r2SCAN+D3(BJ)-ATM run on Ba3SrTa2Se9 in P-3m1 finished: average electron effective mass = 0.29 m_e
rVV10 run on Mo3STe5 in P3m1 finished: N(E) within ~0.2 eV of E_F = 0.455 states/eV per atom, Voigt–Reuss–Hill shear modulus = 20.78 GPa, VRH-averaged elastic modulus E = 53.17 GPa, elastic stiffness constant C11 = 115.9 GPa, elastic stiffness constant C12 = 9.14 GPa, elastic stiffness constant C13 = 24.10 GPa
MACE-MPA-0 (machine-learned potential) run on Ag2Au2SnSb in P4mm (remark: without LO-TO splitting) finished: maximum zone-center phonon frequency (no LO-TO splitting) = 120 cm-1
PBEsol run on magnesium thioindate in I-42m, on the lattice of MgIn2Se4 (remark: without LO-TO splitting) finished: maximum zone-center phonon frequency (no LO-TO splitting) = 307 cm-1
PBEsol run on VCrIr3Fe3 in P-6m2 (remark: doubtful) finished: N(E) within ~0.2 eV of E_F = 0.895 states/eV per atom, Voigt–Reuss–Hill shear modulus = 176.4 GPa, VRH-averaged elastic modulus E = 434.4 GPa, elastic stiffness constant C11 = 539.8 GPa, elastic stiffness constant C12 = 174.9 GPa, elastic stiffness constant C13 = 125.8 GPa
PBEsol run on BeZnO2 in I-42d, +1.5% biaxial strain in the (100) plane finished: strain energy E_s = 2.338 meV/atom, average of the two in-plane principal stresses (tension taken as positive) = 3.163 GPa
SevenNet-l3i5 (machine-learned potential) run on Ta2MoCN2 in Ama2 finished: compression modulus = 293 GPa
r²SCAN run on Heusler TaRu2Al finished: mass density = 11.73 g/cc, average distance from each atom to its closest neighbor = 2.662 angstrom, cell parameter a = 6.146 angstrom, average of the 8 shortest interatomic distances from the Ru site = 2.662 angstrom; vs experiment: a = 6.13 Å (powder X-ray diffraction)
HSE06 run on CaGaSiN in P4/nmm finished: theoretical band gap E_g = 0.00 eV
LDA run on VPtS3Se in P3m1 finished: magnetic moment per atom = 0.15 μB per atom
HSE06+D3(BJ) run on ZnPbBr4 in P2/m finished: theoretical band gap E_g = 3.32 eV
r²SCAN run on SrZrPd2 in P4/mmm finished: formation energy per atom = -0.62 eV/atom
r²SCAN run on BaGa4 in I4/mmm finished: electrical resistivity at 300 K = 22.3 uOhm cm
PBEsol+D3(BJ) run on Sr2Zn4AlGaGe2 in Amm2 finished: formation energy per atom = -0.40 eV/atom
MACE-MPA-0+D3(BJ) (machine-learned potential) run on RbK2OCl in P4/mbm finished: cell volume per atom = 27.8 Å^3/atom
MACE-MPA-0 (machine-learned potential) run on Ti4AuAg in P4/mmm (remark: without LO-TO splitting) finished: maximum zone-center phonon frequency (no LO-TO splitting) = 285 cm-1
TASK run on ordered GaAs0.8Sb0.2 in I-4m2 finished: theoretical lowest direct band-gap energy E_dir = 1.068 eV
LDA run on alpha-calcium difluoride finished: cell volume per atom = 12.9 Å^3/atom; vs experiment: volume 13.59 Å³/atom (diffraction)
HSE06 run on Cu4ZrS4 in I-42m, -0.8% biaxial strain in the (110) plane finished: theoretical band gap E_g = 2.78 eV
PBEsol+D3(BJ) run on ZnPb2Br5Cl in Cm (remark: doubtful) finished: average electron effective mass = 0.54 m_e
r²SCAN run on Zr2AgAl in P4/mmm finished: formation energy per atom = -0.29 eV/atom
r²SCAN run on ordered Hf0.5Ti0.5O2 in I4_1md, +3.6% uniaxial strain along [001] finished: min. optical phonon freq. at Γ (imag. as negative) = -70.78 cm-1
PBEsol run on TiRuIrGa in F-43m finished: cell volume per atom = 13.8 Å^3/atom
r²SCAN run on cobalt digermanide in Fm-3m, on the lattice of CoSi2 (remark: without LO-TO splitting) finished: maximum zone-center phonon frequency (no LO-TO splitting) = 317 cm-1
r²SCAN run on lead diselenide in Pa-3, +1.2% biaxial strain in the (111) plane (remark: without LO-TO splitting) finished: maximum zone-center phonon frequency (no LO-TO splitting) = 270 cm-1
r²SCAN run on YWN3 in R3c, at 5 GPa (remark: without LO-TO splitting) finished: maximum zone-center phonon frequency (no LO-TO splitting) = 1009 cm-1
PBEsol run on Ge5Si in P2_1 finished: formation energy per atom = 0.13 eV/atom
r2SCAN+SOC run on Ra2SeF2 in I4/mmm finished: formation energy per atom = -3.32 eV/atom
HSE06 run on PNS in I2_12_12_1 finished: theoretical band gap E_g = 3.68 eV
vdW-DF3-opt2 run on YScAg2 in Fm-3m finished: N(E) within ~0.2 eV of E_F = 0.747 states/eV per atom, average electron speed at the Fermi level = 4.264 10⁵ m/s
MACE-MPA-0 (machine-learned potential) run on BaSrSn2Se6 in Amm2 finished: compression modulus = 46 GPa
r²SCAN run on Al3NP2 in P3m1, -3% biaxial strain in the (0001) plane finished: strain energy E_s = 22.26 meV/atom, average of the two in-plane principal stresses (tension taken as positive) = -7.295 GPa